{"compound": "Ta3Ga2", "space_group": "P4/mbm", "method": "DFT-PBE", "a [angstrom]": 6.904, "c [angstrom]": 3.515}
{"compound": "AgThPO", "space_group": "P4/nmm", "method": "DFT (r2SCAN)", "a [angstrom]": 3.973, "c [angstrom]": 8.842, "density [g/cm³]": 9.206, "mean nearest-neighbour distance [angstrom]": 2.535, "shortest interatomic contact [angstrom]": 2.405, "expt.": "a = 3.961, c = 8.778 Å"}
{"compound": "AlGa4As5", "space_group": "I-4", "method": "DFT-PBE", "a [angstrom]": 9.110, "c [angstrom]": 5.761}
{"compound": "alpha-Cs3Sb2Cl9", "space_group": "P321", "system": "Bi substituting for Sb, 1 in 4", "method": "DFT-PBEsol", "a [angstrom]": 7.546, "c [angstrom]": 9.262, "average bond length at the dopant site (6 nearest neighbors) [angstrom]": 2.695, "relative change in volume per atom [%]": 1.010}